DFT results

HSE06 gives Pb₃ZrRu₂O₉ (Cmmm) a net magnetic moment of 0.27 μB/atom.
r2SCAN gives Co₂NiCu (Cm) a net magnetic moment of 1.06 μB/atom.
PBEsol gives Mn3Co2NiSi6 (Cmmm) (on the lattice of Mn3Co2NiGe6) a net magnetic moment of 0.38 μB/atom.
PBEsol gives NbTiO₄ (P4/mmm) ([001] axis strained uniaxially by +1.6%) a net magnetic moment of 0.16 μB/atom.
PBE predicts that SrVO3 (Pm-3m) (on the lattice of SrMoO3) (remark: doubtful: the k-mesh, or the interpolation on it, may be too coarse) has a net magnetic moment of 0.09 μB/atom.
WC predicts that SrPbRu₂O₆ (I4̄2m) ((110) in-plane biaxial strain of -2%) has a net magnetic moment of 0.21 μB/atom.
LAK gives SrFeCO₂ (P4/mmm) a net magnetic moment of 0.37 μB/atom.
PBEsol predicts that Co₂FeZn (P4/mmm) has a net magnetic moment of 1.20 μB/atom.
r2SCAN gives Sr₂CaRu₃O₉ (P4/mmm) a net magnetic moment of 0.42 μB/atom.
r2SCAN predicts that Ru₄CoNiAl₆ (Cmmm) ((001) in-plane biaxial strain of +2%) has a net magnetic moment of 0.05 μB/atom.
LDA predicts that an ultrathin sheet of CrPS₄ has a net magnetic moment of 0.50 μB/atom.
LDA gives C14 Laves phase TiFe₂ (P6₃/mmc) ((0001) in-plane biaxial strain of -0.8%) (remark: doubtful) a net magnetic moment of 0.25 μB/atom.
PBE gives VMnN (I4₁md) ([100] axis strained uniaxially by +4.5%) (remark: doubtful) a net magnetic moment of 0.35 μB/atom.
PBEsol predicts that Mn₃Co₃GaPb (P4mm) (lattice parameters set to Mn₃Co₃GaGe values) has a net magnetic moment of 1.12 μB/atom.
PBEsol gives HfWTi₂O₈ (C222) ((001) in-plane biaxial strain of +3%) a net magnetic moment of 0.13 μB/atom.
PBE gives GaFeO₃ (Pm3̄m) a net magnetic moment of 0.54 μB/atom. Experiment gives GaFeO3 (orthorhombic Pc2_1n, Pna21) a saturation moment per atom of 0.09 μB (ceramic, 5 K, vibrating sample magnetometry).
SCAN gives beta-Mn₂V₂O₇ (uniaxially strained by +2.4% along [010], zero transverse strain) a net magnetic moment of 0.91 μB/atom.
PBE+U predicts that Sr₂HfMnO₆ (P4/mmm) ([001] axis strained uniaxially by -3%) (remark: not the ground state) has a net magnetic moment of 0.32 μB/atom.
PBEsol predicts that SrEu (Cmmm) (+1.5% shear strain between [010] and [001]) has a net magnetic moment of 0.00 μB/atom.
PBE+D3(BJ) gives W₂MoReS₈ (P6̄m2) (applied [11̄00]–[0001] shear of +3%) a net magnetic moment of 0.03 μB/atom.
PBEsol gives CoPd (P-6m2) (-1.2% uniaxial strain along [11-20]) a net magnetic moment of 1.11 μB/atom. Measurements on unstrained CoPd (Fm-3m) find a saturation moment per atom of 1.16 μB (extrapolated to 0 K and infinite field, magnetic induction).
PBE predicts that MnFe2Si (R-3m) (+1.5% biaxial strain in the (11-20) plane) (remark: doubtful) has a net magnetic moment of 0.00 μB/atom. Experiment gives unstrained MnFe2Si (Fm-3m) a saturation moment per atom of 0.625 μB (isothermal magnetization at 100 K).
revPBE gives FeNiCdZn (Pmm2) a net magnetic moment of 0.76 μB/atom.
r2SCAN gives CrO₂ (Pnma) (spin-polarized, FM) a net magnetic moment of 0.67 μB/atom. In the lab, CrO2 (P42/mnm) shows a saturation moment per atom of 0.67 μB (approximate).